DFT results

1. RbNi2Se3 [R-3m]: HSE06 calculated Eg 1.0 eV
2. rubidium potassium beryllium phosphide (Rb2K2BeP2) [R-3m, No. 166]: r2SCAN+rVV10 calculated Eg 1.3 eV
3. Li3N3Br2 [C2/m, No. 12]: r2SCAN calculated Eg 4.9 eV
4. magnesium iridium phosphide (MgIrP) [Pmc2_1, No. 26]: r2SCAN calculated Eg 0.0 eV
5. niobium antimonide (Nb5Sb4) [I4/m, No. 87]: vdW-DF3-opt2 calculated Eg 0.0 eV [measured: band gap = 0 eV (a metal, no gap)]
6. zinc beryllium bromide (ZnBeBr4) [I-4, No. 82]: r2SCAN calculated Eg 4.6 eV
7. ICl3 [P-1, No. 2]: r2SCAN+rVV10 calculated Eg 1.8 eV
8. InO2H [Pmn2_1, No. 31]: DD-r2SCANH with spin-orbit coupling calculated Eg 4.7 eV [measured: optical gap = 3.7 eV (at an unstated temperature, by diffuse reflectance, on a powder)]